First-principles data

- intermetallic Co<sub>4</sub>AgRu<sub>5</sub> [P4/mmm], uniaxial strain ε = -1% along [100]: SevenNet-0 (machine-learned potential) atomic volume 12.9 Å^3/atom
- RbHSe [P21/m]: DFT (PBEsol) atomic volume 28.1 Å^3/atom
- GeH3BrClF [Pnma]: r²SCAN+D3(BJ) atomic volume 19.6 Å^3/atom
- Pt<sub>5</sub>CuSi (platinum copper silicide) [P4/mmm]: HISS+SOC atomic volume 14.8 Å^3/atom
- intermetallic Nb<sub>6</sub>Mo [R-3]: r2SCAN meta-GGA atomic volume 17.6 Å^3/atom
- Mn<sub>3</sub>GeTe<sub>4</sub> [I-42m]: HSE06 hybrid DFT (remark: not the ground state) atomic volume 34.0 Å^3/atom
- Hg<sub>7</sub>Se<sub>6</sub>Te [R3m], at a pressure of 0.5 GPa: r2SCAN meta-GGA atomic volume 30.2 Å^3/atom
- intermetallic Pd<sub>5</sub>CuCd<sub>4</sub> [P4/mmm]: DFT (PBEsol) atomic volume 15.7 Å^3/atom
- intermetallic W<sub>2</sub>IrRh<sub>3</sub>Al<sub>2</sub> [Fmm2]: PET-OMAD-S (machine-learned potential) atomic volume 13.9 Å^3/atom
- TiNb<sub>2</sub>Ge (titanium niobium germanide) [Cmcm]: r2SCAN meta-GGA atomic volume 16.7 Å^3/atom
- Cd3CaO4 [Cmmm], -0.5% biaxial strain in the (001) plane: PET-MAD-S 1.6 (machine-learned potential) atomic volume 13.1 Å^3/atom
- Ge<sub>2</sub>SnSSe<sub>2</sub> [P-3m1]: mBEEF atomic volume 23.1 Å^3/atom
- V<sub>6</sub>Ga<sub>2</sub>C (vanadium gallium carbide) [I4/mmm]: PET-OMat-S (machine-learned potential) atomic volume 13.0 Å^3/atom
- In2Ga4PSb5 [P3m1]: BEEF-vdW atomic volume 31.3 Å^3/atom
- CsMnBr<sub>3</sub> (cesium manganese tribromide) [P6<sub>3</sub>/mmc], ε<sub>biax</sub> = +2% in the (0001) plane: PBEsol+U (remark: not the ground state) atomic volume 33.4 Å^3/atom; vs experiment: unstrained CsMnBr3 (P63/mmc): volume 32.76 Å³/atom (diffraction)
- Cu<sub>2</sub>ZnSi<sub>2</sub> (copper zinc silicide) [C2/m], ε<sub>biax</sub> = -1% in the (001) plane: HSE06 hybrid DFT atomic volume 14.7 Å^3/atom
- intermetallic Ag<sub>7</sub>Cu [P4/mmm], ε<sub>biax</sub> = +2% in the (110) plane: r2SCAN meta-GGA atomic volume 16.8 Å^3/atom
- Sc10Sb3As5Te2 [Amm2]: r2SCAN meta-GGA atomic volume 23.1 Å^3/atom
- LaNiRuGe<sub>2</sub> (lanthanum nickel ruthenium germanide) [P4/nmm]: r2SCAN meta-GGA atomic volume 17.8 Å^3/atom
- In4N3P [Cm]: GFN1-xTB (tight binding) atomic volume 19.6 Å^3/atom
- K<sub>2</sub>IrBr<sub>5</sub> (potassium iridium bromide) [P4/mmm]: r2SCAN meta-GGA atomic volume 33.4 Å^3/atom
- intermetallic Co<sub>7</sub>Al [Fm-3m], ε<sub>biax</sub> = -0.8% in the (001) plane: SevenNet-l3i5 (machine-learned potential) atomic volume 11.0 Å^3/atom
- intermetallic MnPd<sub>6</sub>In [I4mm]: DFT (PBEsol) atomic volume 15.0 Å^3/atom
- L10 CoPt [P4/mmm], ε<sub>biax</sub> = +4.5% in the (001) plane: MACE-MPA-0 (machine-learned potential) atomic volume 14.0 Å^3/atom; vs experiment: unstrained CoPt (P4/mmm): volume 13.34 Å³/atom (diffraction)
- Mo5Ag3 [C2/m]: WC atomic volume 16.0 Å^3/atom
- Cs2UO4 [I4/mmm], +2.25% biaxial strain in the (001) plane: DFT (PBEsol) atomic volume 20.8 Å^3/atom
- Cd<sub>3</sub>SbCl<sub>3</sub> [Pm-3m]: r2SCAN meta-GGA atomic volume 26.2 Å^3/atom
- intermetallic TaCuAl [Imma]: EAM (force field) (remark: doubtful: it relaxed to a cell whose proportions differ from the given one's by over 8%) atomic volume 15.2 Å^3/atom
- BaPdF5 [Immm], +1% biaxial strain in the (001) plane: MACE-MPA-0 (machine-learned potential) atomic volume 20.2 Å^3/atom
- ZrAl<sub>2</sub>N (zirconium aluminum nitride) [Cmmm]: MS-B86bl atomic volume 14.1 Å^3/atom
- FeCo2Ni [P2/m]: SevenNet-l3i5 (machine-learned potential) atomic volume 11.2 Å^3/atom
- CaIrO3-type aluminium oxide [Cmcm], at a pressure of 4.5 GPa: HSE06 hybrid DFT atomic volume 8.0 Å^3/atom; vs experiment: Al2O3 (R-3c) at ambient pressure: volume 8.49 Å³/atom (298 K, diffraction)